Computed values

crystal	symmetry	system	lab value	functional	remark	result
RbOs2S6	Fd-3m	-	-	GGA-PBE	-	volumetric mass density 4.957 g/cm³; mean nearest-neighbor separation 2.478 angstrom; length of lattice vector a 12.08 angstrom; mean distance between the rubidium site and the 6 closest atoms 3.571 angstrom
Mg2LaCo9	R-3m	-	-	GGA-PBEsol	-	volumetric mass density 7.510 g/cm³; mean nearest-neighbor separation 2.481 angstrom; length of lattice vector a 4.851 angstrom; length of lattice vector c 23.37 angstrom; Co-site bond distance averaged over the first neighbor shell 2.423 angstrom
BaZrSi2O7	Imma	-	-	GGA-PBEsol	-	volumetric mass density 5.578 g/cm³; mean nearest-neighbor separation 1.904 angstrom; length of lattice vector a 6.578 angstrom; unit-cell edge length b 7.068 angstrom; length of lattice vector c 10.16 angstrom; mean distance between the silicon site and the 6 closest atoms 1.860 angstrom
BaMnPbSb	Imm2	-	-	GGA-PBE	-	volumetric mass density 6.800 g/cm³; mean nearest-neighbor separation 3.076 angstrom; length of lattice vector a 4.407 angstrom; unit-cell edge length b 4.568 angstrom; length of lattice vector c 25.29 angstrom; Sb-site bond distance averaged over the first neighbor shell 3.252 angstrom
wurtzite CdS	P63mc	-	density 4.82 g/cm³ (greenockite, hexagonal), a = 4.13, c = 6.74 Å (wurtzite, 300 K)	GGA-PBEsol	-	volumetric mass density 4.855 g/cm³; mean nearest-neighbor separation 2.521 angstrom; length of lattice vector a 4.124 angstrom; length of lattice vector c 6.710 angstrom; mean distance between the cadmium site and the 4 closest atoms 2.522 angstrom
ordered Ba0.5Sr0.5HfO3	Fm-3m	-	-	r²SCAN	-	volumetric mass density 7.958 g/cm³; mean nearest-neighbor separation 2.239 angstrom
CsCl-type TiRh	-	-	a = 3.126 Å (CsCl type, 1273 K, X-ray diffraction); TiRh (phase not stated): density 8.31 g/cm³	GGA-PBEsol	-	volumetric mass density 8.657 g/cm³; mean nearest-neighbor separation 2.658 angstrom; length of lattice vector a 3.070 angstrom; mean distance between the titanium site and the 8 closest atoms 2.658 angstrom
KCaI3	Pm-3m	-	KCaI3 (Cmcm): density 3.81 g/cm³	r²SCAN	-	volumetric mass density 3.287 g/cm³; mean nearest-neighbor separation 3.328 angstrom; length of lattice vector a 6.148 angstrom; mean distance between the calcium site and the 6 closest atoms 3.074 angstrom
CoCuRh4O8	F-43m	-2.25% uniaxial strain along [001]	-	GGA-PBEsol	-	volumetric mass density 7.329 g/cm³; mean nearest-neighbor separation 1.980 angstrom; minimum first-shell coordination distance d_min of Co 1.937 angstrom; largest Co–ligand distance in the first coordination shell 1.937 angstrom; average transverse strain 0.908 %
ordered Mg0.5Hg0.5Te	Imma	-	-	r²SCAN	-	volumetric mass density 7.099 g/cm³; mean nearest-neighbor separation 2.885 angstrom; length of lattice vector a 8.584 angstrom; unit-cell edge length b 11.88 angstrom; length of lattice vector c 8.807 angstrom
SrZrO3	Imma	-	SrZrO3 (Pnma): density 5.48 g/cm³	GGA-PBE	-	volumetric mass density 5.302 g/cm³; mean nearest-neighbor separation 2.193 angstrom; length of lattice vector a 5.869 angstrom; unit-cell edge length b 8.239 angstrom; length of lattice vector c 5.876 angstrom; mean distance between the zirconium site and the 6 closest atoms 2.111 angstrom
WAl3N2	Imm2	-	-	r²SCAN	-	volumetric mass density 7.141 g/cm³; mean nearest-neighbor separation 1.955 angstrom; length of lattice vector a 3.795 angstrom; unit-cell edge length b 4.451 angstrom; length of lattice vector c 8.062 angstrom; mean distance between the aluminum site and the 3 closest atoms 2.010 angstrom
CdHgSe2	Cm	-	-	GGA-PBEsol	-	volumetric mass density 6.862 g/cm³; mean nearest-neighbor separation 2.641 angstrom; length of lattice vector a 22.40 angstrom; unit-cell edge length b 4.329 angstrom; length of lattice vector c 7.476 angstrom; cell angle beta (conventional cell) 109.4 degrees
WTaCuAl5	P4/mmm	-	-	GGA-PBE	-	volumetric mass density 7.642 g/cm³; mean nearest-neighbor separation 2.688 angstrom; length of lattice vector a 3.801 angstrom; length of lattice vector c 8.471 angstrom; mean distance between the tantalum site and the 12 closest atoms 2.773 angstrom
FeNiS2	Fd-3m	-	-	DFT-LDA	-	volumetric mass density 5.898 g/cm³; mean nearest-neighbor separation 2.315 angstrom; length of lattice vector a 9.302 angstrom; mean distance between the iron site and the 6 closest atoms 2.347 angstrom
vacancy-ordered double perovskite Rb2WCl6	Fm-3m	-	a = 10 Å (K2PtCl6 type, X-ray powder diffraction)	GGA-PBEsol	-	volumetric mass density 3.959 g/cm³; mean nearest-neighbor separation 2.610 angstrom; length of lattice vector a 9.838 angstrom; mean distance between the rubidium site and the 12 closest atoms 3.480 angstrom
GaB5N5P	Amm2	-	-	PBE+D3(BJ)	-	volumetric mass density 2.935 g/cm³; mean nearest-neighbor separation 1.504 angstrom; length of lattice vector a 6.525 angstrom; unit-cell edge length b 2.689 angstrom; length of lattice vector c 14.49 angstrom; mean distance between the gallium site and the 3 closest atoms 1.800 angstrom
Cd3PbS4	Pm-3m	-	-	r²SCAN	-	volumetric mass density 6.364 g/cm³; mean nearest-neighbor separation 2.799 angstrom; length of lattice vector a 5.599 angstrom; mean distance between the lead site and the 3 closest atoms 2.799 angstrom
GeZrTi2O8	P-4m2	-	-	GGA-PBEsol	-	volumetric mass density 5.330 g/cm³; mean nearest-neighbor separation 1.921 angstrom; length of lattice vector a 3.398 angstrom; length of lattice vector c 10.46 angstrom; mean distance between the germanium site and the 4 closest atoms 1.898 angstrom
ordered AgGaS0.5Se1.5	P3m1	-	-	PBE+D3(BJ)	-	volumetric mass density 5.245 g/cm³; mean nearest-neighbor separation 2.465 angstrom; length of lattice vector a 3.820 angstrom; length of lattice vector c 15.63 angstrom; mean distance between the silver site and the 4 closest atoms 2.559 angstrom
cubic Si3N4	-	-	density 3.93 g/cm³ (γ, powder, X-ray density, X-ray diffraction), a = 7.734 Å (γ (cubic spinel), synchrotron radiation)	DFT-LDA	-	volumetric mass density 4.061 g/cm³; mean nearest-neighbor separation 1.799 angstrom; length of lattice vector a 7.713 angstrom; Si-site bond distance averaged over the first neighbor shell 1.847 angstrom
B2AsSb	P-4m2	-	-	GGA-PBEsol	doubtful	volumetric mass density 5.805 g/cm³
half-Heusler ErNiSb	F-43m	-	a = 6.271 Å (diffraction)	GGA-PBEsol	-	volumetric mass density 9.427 g/cm³; mean nearest-neighbor separation 2.709 angstrom; length of lattice vector a 6.257 angstrom; mean distance between the erbium site and the 4 closest atoms 2.709 angstrom
BAlPSb	P3m1	-	-	GGA-PBE	-	volumetric mass density 3.998 g/cm³; mean nearest-neighbor separation 2.171 angstrom; length of lattice vector a 3.784 angstrom; length of lattice vector c 6.383 angstrom; mean distance between the boron site and the 4 closest atoms 2.245 angstrom
PbZrNAs	P3m1	-	-	rev-vdW-DF2	-	volumetric mass density 7.198 g/cm³; mean nearest-neighbor separation 2.438 angstrom; length of lattice vector a 3.461 angstrom; length of lattice vector c 8.614 angstrom; mean distance between the zirconium site and the 3 closest atoms 2.063 angstrom
Cu4SnP4	P-43m	-	-	r²SCAN	-	volumetric mass density 5.069 g/cm³; mean nearest-neighbor separation 2.306 angstrom; length of lattice vector a 5.460 angstrom; mean distance between the phosphorus site and the 5 closest atoms 2.344 angstrom
ordered In0.5Ga0.5N	P-4m2	-	-	GGA-PBE	-	volumetric mass density 6.388 g/cm³; mean nearest-neighbor separation 2.040 angstrom; length of lattice vector a 3.378 angstrom; length of lattice vector c 4.841 angstrom; mean distance between the nitrogen site and the 4 closest atoms 2.081 angstrom
ordered Pd2Ge0.5Si0.5	Pmc21	-	-	GGA-PBEsol	-	volumetric mass density 10.10 g/cm³; mean nearest-neighbor separation 2.415 angstrom; length of lattice vector a 3.699 angstrom; unit-cell edge length b 7.396 angstrom; length of lattice vector c 6.324 angstrom; mean distance between the palladium site and the 13 closest atoms 2.835 angstrom
ScAl2BSb4	P3m1	-	-	GGA-PBE	-	volumetric mass density 4.352 g/cm³; mean nearest-neighbor separation 2.567 angstrom; length of lattice vector a 4.216 angstrom; length of lattice vector c 14.79 angstrom; Sb-site bond distance averaged over the first neighbor shell 2.622 angstrom
GaAs	P63/mmc	-	GaAs (F-43m): density 5.3169 g/cm³ (single crystal, 298 K)	GGA-PBE	-	volumetric mass density 6.041 g/cm³; mean nearest-neighbor separation 2.710 angstrom; length of lattice vector a 3.781 angstrom; length of lattice vector c 6.424 angstrom; d_min(Ga–any atom) 2.710 angstrom
NbReMo2Se8	Imm2	-	-	PBE+D3(BJ)	-	volumetric mass density 7.666 g/cm³; mean nearest-neighbor separation 2.528 angstrom; length of lattice vector a 3.290 angstrom; unit-cell edge length b 25.49 angstrom; length of lattice vector c 5.696 angstrom; mean distance between the rhenium site and the 6 closest atoms 2.521 angstrom
rock-salt LiH	-	+1.5% axial strain in the [110] direction	unstrained LiH (Fm-3m): density 0.77 g/cm³ (293 K, approximate)	GGA-PBE	-	volumetric mass density 0.816 g/cm³; mean nearest-neighbor separation 1.994 angstrom; minimum first-shell coordination distance d_min of H 1.994 angstrom; largest H–ligand distance in the first coordination shell 2.014 angstrom; average transverse strain -0.097 %